Calculated properties

Compound & Symmetry & Case & experimental value & Functional & Remark & Result \\
\hline
tetragonal ordered In₀.₂₅Al₀.₇₅P & P4̄m2 & neutral vacant In site (VIn), 64-atom supercell & - & r²SCAN & - & total magnetic moment per cell 1 μB; maximum local spin moment 0.133 μB \\
monoclinic TaMoReSe₆ & Cm & two-dimensional crystal, 1L & - & BEEF-vdW & - & cleavage energy 0.23 J m-2 \\
hexagonal AgAuAl₂O₄ & P6̄m2 & neutral vacant Au site (VAu), relative to the pure elements, supercell of 32 atoms & - & SOGGA & - & formation energy 0.28 eV \\
Ba6Ni5O15 & R32 & Au substituting for Ni (site 2 of 3), 1 in 5 & - & AM05 & doubtful: it includes the strain energy of another functional's geometry & ΔE_sub 3.54 eV \\
tetragonal Cs₃FeBr₅ & I4/mcm & Cl on the Br site (ClBr) (next to 1 Fe), sublattice concentration 1/20 & - & HSE06 & - & computed max. energy gap near EF 3.421 eV; computed energy gap between occupied and unoccupied states 3.421 eV; total magnetic moment per cell 16 μB; maximum local spin moment 3.617 μB \\
tetragonal VCr₇ & I4/mmm & (100) surface plane, slab thickness = 6.0 Å & - & PBEsol & - & DOS near EF (about ±0.2 eV) 1.186 states/eV per atom \\
tetragonal BaMgGa & P4/nmm & Sn on the Ga site (SnGa), sublattice concentration 1/8 & - & HSE06 & - & DOS near EF (about ±0.4 eV) 0.528 states/eV per atom \\
trigonal In₂AlPAs₂ & P3̄m1 & neutral In on the Al site (InAl), 24-atom supercell & - & optB88-vdW & - & DOS near EF (about ±0.4 eV) 0.453 states/eV per atom \\
cubic IrPd₇ & Fm3̄m & neutral Ir on the Pd site (IrPd) (next to 12 Pd), 32-atom supercell & - & r²SCAN & - & average outward displacement of the defect's nearest neighbors -0.021 angstrom; maximum host-atom displacement 0.021 angstrom \\
orthorhombic Rb₂PdSe₂ & Immm & - & - & HSE06 & - & computed max. energy gap near EF 1.812 eV; computed energy gap between occupied and unoccupied states 1.812 eV \\
Sc2Cu2Zn & P4/mbm & Ag substituting for Zn, 1 in 6 & - & r²SCAN & - & DOS near EF (about ±0.4 eV) 0.739 states/eV per atom \\
triclinic Sc₅Ir₃ & P1̄ & neutral H in an interstitial position (Hᵢ), scandium-rich, 32 atoms/cell & - & PBEsol & - & formation energy -0.49 eV \\
rhombohedral Hg₂Zn₅S₆Te & R3m & Br on the S site (BrS) (site 2 of 6), sublattice concentration 1/18 & - & HSE06 & doubtful: it includes the strain energy of another functional's geometry & ΔE_sub 0.63 eV \\
orthorhombic Ti₃S & Cmcm & - & - & PET-MAD-S 1.6 (machine-learned potential) & - & min. optical phonon freq. at Γ (imag. as negative) 145.5 1/cm \\
hexagonal BaRh₃Ge₂ & P6/mmm & - & - & PET-OMAD-S (machine-learned potential) & - & K0 132 GPa \\
triclinic In₂NAs & P1 & neutral vacant N site (VN) (site 3 of 3), relative to the pure elements, supercell of 24 atoms & - & r²SCAN & - & formation energy 0.63 eV \\
La2H5 & I41/amd & (110) surface, 5.8 Å film & - & HISS & - & DOS near EF (about ±0.2 eV) 0.261 states/eV per atom \\
rhombohedral Zr₅P₂S₄ & R3̄m & - & - & HSE06+D3(BJ) & - & DOS near EF (about ±0.4 eV) 0.273 states/eV per atom \\
monoclinic Zn₃Ta₂O₈ & C2/c & - & band gap = 4.5 eV (powder, UV-Vis diffuse reflectance) & HSE06 & - & computed max. energy gap near EF 5.406 eV; computed energy gap between occupied and unoccupied states 5.406 eV \\
hexagonal dilithium peroxide & - & - & - & PBEsol & - & me* 0.90 m_e \\
tetragonal V₅Al₄ & I4/mmm & Ta on the vanadium site (Ta_V) (next to 6 Al and 6 V), sublattice concentration 1/15 & - & r2SCAN+SOC & - & DOS near EF (about ±0.4 eV) 0.601 states/eV per atom \\
CuGa3P2Te2 & P-4m2 & - & - & PET-MAD-S 1.6+D3(BJ) (machine-learned potential) & - & volume per atom 23.2 Å³ per atom \\
In7GaAl2P6As4 & C2 & - & - & PET-OMAD-S (machine-learned potential) & - & Voigt–Reuss–Hill shear modulus 30.65 GPa; Young's modulus (Voigt–Reuss–Hill average) 79.12 GPa; highest Γ-point phonon frequency of the simulation cell 358.4 1/cm; mixing energy relative to In₄AlP₃As₂ and Ga₄AlP₃As₂ in the I4̄m2 structure 4.350 meV per atom; Poisson's ratio (Voigt–Reuss–Hill average) 0.291; Vickers hardness HV from an empirical formula 4.628 GPa \\
rhombohedral ScTi₃Co₈ & R3m & - & - & SOGGA & - & computed Eg 0.00 eV \\